compound; symmetry; functional; V/N [Å3/atom]; measured
Ti3GeO7; P21/m; r²SCAN+U; 11.8; -
Sr2CoO4; I4/mmm; r²SCAN; 12.8; -
GdZrF7; P21; r²SCAN; 16.0; -
LaCo3O6; C2/m; r²SCAN+U; 11.6; -
CuCrGeS4; Imma; r²SCAN; 17.5; -
SrCa2P2; P-3m1; r²SCAN+rVV10; 28.3; -
RbVP2S7; C2; r²SCAN+rVV10; 23.8; -
Lu3NbO7; P-1; r²SCAN; 12.7; -
cesium lead carbonate fluoride (CsPb(CO3)F); P-6m2; r²SCAN; 18.1; volume 18.35 Å³/atom (293 K, diffraction)
BiCuSe2; Pnma; r²SCAN+rVV10; 24.6; -
InMo3Se3; P63/m; r²SCAN; 22.8; -
KCuUS3; Cmcm; r²SCAN; 24.0; volume 23.66 Å³/atom (293 K, diffraction)
CaRuF6; R-3; r²SCAN; 15.0; -
praseodymium chromate(V) (PrCrO4); I41/amd; r²SCAN+U; 14.6; volume 14.45 Å³/atom (diffraction)
SnSe3; P21/m; r²SCAN+rVV10; 27.2; -
double perovskite Cs2NaYBr6; -; r²SCAN+rVV10; 35.2; volume 36.12 Å³/atom (diffraction)
Ag2CrF6; P-1; r²SCAN+U; 13.4; -
VW3Se8; P-6m2; r²SCAN+rVV10; 20.8; -
MnPtO4; Cmmm; r²SCAN+U; 10.2; -
Cd3O2S; Cc; r²SCAN; 18.8; -
BaLaAuTe3; Cmcm; r²SCAN+rVV10; 33.6; -
Tb2Cu(SO4)2(TeO3)2; P-1; r²SCAN; 13.4; volume 13.54 Å³/atom (298 K, diffraction)
Mg5ZnN4; Pmmn; r²SCAN; 12.1; -
Bi2ZnF12; P-1; r²SCAN+rVV10; 13.3; -
Ca2(Se2O5)(SeO3); P-1; r²SCAN; 15.1; -
Sc2O2BrCl; Pmm2; r²SCAN+rVV10; 19.3; -
Ba2Y3Si2O8F5; Pba2; r²SCAN; 14.3; volume 14.42 Å³/atom (293 K, diffraction)
BaLaCuSe3; Cmcm; r²SCAN+rVV10; 27.5; -
cubic calcium metatantalate; -; r²SCAN; 13.1; CaTa2O6 (Pnma): volume 12.41 Å³/atom (diffraction)
Cu2MgIn2S5; Cm; r²SCAN; 21.5; -
RbNiBr3; P63/mmc; r²SCAN+U+rVV10; 28.4; volume 28.40 Å³/atom (diffraction)
BiTi8O7; Cmmm; r²SCAN; 12.4; -